Simulation summary

We ran rVV10 on Ga₇InSe₆S₂ (space group P3m1) (+2% [112̄0] uniaxial strain) and found that its atomic volume is 26 Å3/atom.

When TiHf₂Si₆ (space group C222) is calculated with SevenNet-0 (machine-learned potential), the atomic volume is 15 Å3/atom.

When trigonal barium disilicide (space group P3̄m1) is calculated with PBEsol, the basal-plane resistivity due to electron-phonon scattering at room temperature is 22.71 μΩ-cm, the e-ph resistivity at room temperature (I ∥ c) is 41.49 μΩ-cm, the electron-phonon coupling parameter is 0.418 and the mean free path le of conduction electrons at room temperature is 7.867 nm.

We ran r2SCAN on rock-salt yttrium nitride (space group Fm3̄m) (+0.5% equibiaxial strain in (001)) and found that its atomic volume is 15 Å3/atom. Measurements on unstrained YN (Fm-3m) find a volume of 14.65 Å³/atom (diffraction).

When CuPtLa₂Ge₂ (space group P6̄m2) is calculated with LDA, the density of states N(E) averaged over approximately EF ± 0.2 eV is 0.673 states/eV per atom.

When BiSc₂LiO₆ (space group R3) is calculated with WC (remark: doubtful), the harmonic mean of the directional hole effective masses is 2.647 m_0.

When LiSrAs (space group P6₃/mmc) is calculated with optB88-vdW (remark: without LO-TO splitting), the highest Γ-point phonon frequency is 392 cm^-1.

When CuRhMg₄ (space group I422) is calculated with MACE-MPA-0 (machine-learned potential), the lowest zone-center optical phonon frequency (negative if imaginary) is 97.78 cm^-1.